We ran DFT (LDA) on VSe2 (space group P-3m1) (on the lattice of VS2) and found that its calculated band gap is 0.0 eV.

We ran Buckingham (force field) on TiO2 (titanium dioxide) (space group P3_121, no. 152) ((0001) biaxial strain, ε = +3.6%) and found that its volume is 22 Å³ per atom. As measured, unstrained TiO2 (P42/mnm) has a volume of 10.38 Å³/atom (diffraction).

We ran HSE06@PBE on TaNbO5 (space group Pmc2_1, no. 26) ([010] axis strained uniaxially by +0.75%) and found that its calculated smallest direct gap is 4.545 eV.

When HfNF (space group F-43m) is calculated with r²SCAN+D3(BJ)-ATM, the calculated band gap is 4.4 eV.

When Co2NiIn (space group I4/mmm, no. 139) ((001) biaxial strain, ε = +2.4%) is calculated with DFT-PBE, the strain normal to the (001) plane is -3.618 %.

When cubic perovskite lead metastannate (initialized in Pm-3m symmetry) is calculated with DFT-PBEsol, the lattice constant a is 4.075 Å, the density is 9.174 g/cm³, the mean distance to the nearest neighbour is 2.206 Å and the shortest distance from Pb to another atom is 2.882 Å. As measured, PbSnO3 (phase not stated) has a density of 8.1 g/cm³.

We ran rVV10 on PbCdS2 (space group P4/mmm, no. 123) and found that its density is 6.534 g/cm³, its mean distance to the nearest neighbour is 2.898 Å, its lattice constant a is 4.102 Å, its lattice constant c is 5.796 Å and its mean distance from the Pb site to its 6 nearest neighbours is 2.900 Å.

We ran DFT-PBEsol on matlockite (PbFCl) (space group P4/nmm, no. 129) ((001) biaxial strain, ε = -0.75%) and found that its calculated smallest direct gap is 3.312 eV. Measurements on unstrained PbFCl (P4/nmm) find a band gap of 5.2 eV (single crystal, reflection spectroscopy).

When Sn2PtS4Se2 (space group P3m1) (at 3 GPa) is calculated with DFT (LDA), the volume is 20 Å³ per atom.

We ran DFT-PBE on TiSiC2 (space group P6_3mc, no. 186) and found that its energy of formation is -0.1 eV per atom.

When SD-Li2PNO2 ((010) biaxial strain, ε = +2%) is calculated with SevenNet-0 (machine-learned potential), the energy relative to the unstrained cell is 4.270 meV/atom and the mean in-plane stress, positive in tension is 3.387 GPa.

We ran rVV10 on CuH4CoO4 (space group P-1) and found that its net moment is 0.4 μB per atom.

We ran HSEsol on a two-dimensional (2D) nanosheet of Pb3GeSSe2Te (-0.75% uniaxial strain along the shortest lattice vector) (remark: doubtful) and found that its electron affinity is 3.5 eV.

When Al3PAs2 (space group Imm2, no. 44) ([010] axis strained uniaxially by -0.5%) is calculated with DFT-PBEsol, the volume is 22 Å³ per atom.

When In5GaSbBi5 (space group Pmm2, no. 25) ([010] axis strained uniaxially by +2%) is calculated with PBE+D3(BJ), the calculated band gap is 0.0 eV.

When VW2N3 (space group R32) is calculated with DFT-PBEsol, the density of states within about 0.2 eV of the Fermi level is 0.547 states/eV per atom.

We ran DFT-r2SCAN on Pb2HfNbO6 (space group P4/mmm, no. 123) (P4/mmm configuration, 33% heteroatomic pairs) and found that its density of states within about 0.4 eV of the Fermi level is 0.339 states/eV per atom.

We ran LDA (VWN) on AlBNAs (space group P-6m2, no. 187) ((0001) biaxial strain, ε = +0.5%) and found that its mean electron mass is 0.25 electron masses.

We ran DFT-r2SCAN on HfTiTa2O8 (space group C222, no. 21) (remark: doubtful: it includes the strain energy of another functional's geometry) and found that its energy of formation is -3.2 eV per atom.

We ran DFT-PBEsol on tetrataenite (NiFe) and found that its density of states within about 0.2 eV of the Fermi level is 0.645 states/eV per atom, its mean Fermi velocity is 4.546 10⁵ m/s, its spin polarisation near the Fermi level is -31.21 % and its largest spin moment on one atom is 2.535 μB. Experiment gives Fe0.5Ni0.5 (alloy, Fm-3m) an ordered moment of 2.54 μB (single crystal, for Fe, 300 K, disordered, neutron scattering).

We ran DFT-PBEsol on YNbN2S (space group P-6m2, no. 187) ([0001] axis strained uniaxially by +1%) (remark: without LO-TO splitting) and found that its top optical phonon is 798 cm⁻¹.

When CdZn3S4 (space group P3m1, no. 156) ((10-10) biaxial strain, ε = -0.75%) is calculated with PET-MAD-S 1.6+D3(BJ) (machine-learned potential), the energy relative to the unstrained cell is 0.845 meV/atom and the mean in-plane stress, positive in tension is -0.894 GPa.

When MnFe2Ni9 (space group P4/mmm, no. 123) (+2.25% (001) biaxial strain, out-of-plane dimension fixed) is calculated with DFT-PBEsol, the density of states within about 0.4 eV of the Fermi level is 0.856 states/eV per atom, the spin polarisation near the Fermi level is -38.77 %, the largest spin moment on one atom is 3.330 μB, the energy relative to the unstrained cell is 14.79 meV/atom and the mean in-plane stress, positive in tension is 9.335 GPa.

When L10 MnGa (space group P4/mmm, no. 123) is calculated with CHGNet 0.3.0 (machine-learned potential) (remark: without LO-TO splitting), the top optical phonon is 185 cm⁻¹.